DFT results

Compound, Symmetry, System, Method, Volume [Å³ per atom], experiment
ZrSeTe, P3m1, -, optB88-vdW, 28.9, -
TaMoS3Te, P3m1, -, LDA, 18.8, -
cubic strontium fluoride, -, +0.5% biaxial strain in the (001) plane, PBE, 16.8, unstrained SrF2 (Fm-3m): volume 16.26 Å³/atom (diffraction)
CrReO6, "P4/mmm, tetragonal", at 10 GPa, PET-MAD-S 1.6 (machine-learned potential), 11.9, -
RhCu, "P-6m2, hexagonal", +1% biaxial strain in the (0001) plane, CHGNet 0.3.0 (machine-learned potential), 13.4, -
Ca5OSe4, "I4/mmm, tetragonal", at 4 GPa, optB88-vdW, 22.4, -
V5CN4, R-3m, +1% biaxial strain in the (11-20) plane, PBEsol, 8.6, -
NaLaTi2O6, P4/mmm, -, r2SCAN, 11.7, -
AlBN2, "P-6m2, hexagonal", at 1.5 GPa, PET-MAD-S 1.6+D3(BJ) (machine-learned potential), 12.0, -
Nb3WNi4Si4, "Pm, monoclinic", -2.4% biaxial strain in the (001) plane, PET-MAD-S 1.6 (machine-learned potential), 12.8, -
beta-nickel monoaluminide, -, -0.75% biaxial strain in the (001) plane, EAM (force field), 11.3, unstrained NiAl (Pm-3m): volume 11.96 Å³/atom (diffraction)
ordered Hf0.25Ti0.75O2, "P-4m2, tetragonal", -, PBE, 12.3, -
Pb2TiSnO6, "P4mm, tetragonal", +1% uniaxial strain along [001], PBEsol, 13.1, -
NaAuCl2, Amm2, at 3 GPa, PBEsol, 19.4, -
α-silicon nitride, -, -, PET-OMat-S+D3(BJ) (machine-learned potential), 10.5, volume 10.49 Å³/atom (diffraction)
Pb6OTe5, "C2/m, monoclinic", -1.2% biaxial strain in the (001) plane, PET-OMat-S (machine-learned potential), 33.1, -
CsPbClBr2, "P4/mmm, tetragonal", -, PBE, 41.3, -
YV8Ni4, "I4/mmm, tetragonal", -, PBE, 13.9, -
Bi2Sb4Te9, "P-3m1, trigonal", -1.5% biaxial strain in the (0001) plane, PET-MAD-S 1.6+D3(BJ) (machine-learned potential), 33.1, -
beta-iron monoboride, "Pnma, orthorhombic", spins ferromagnetic, PBE, 8.0, "FeB (Pnma): volume 8.23 Å³/atom (300 K, diffraction)"
Sc2PbSnO6, "Pmm2, orthorhombic", -, LAK, 16.6, -
Ni3Sn2Sb2, C2/m, -2% biaxial strain in the (100) plane, PET-OMAD-S (machine-learned potential), 17.5, -
Sn3TeSe3S2, "R3, rhombohedral", -, PET-OMAD-S (machine-learned potential), 25.9, -
fluorite-type ScH2, Fm-3m, -, PBEsol, 8.8, volume 9.12 Å³/atom (diffraction)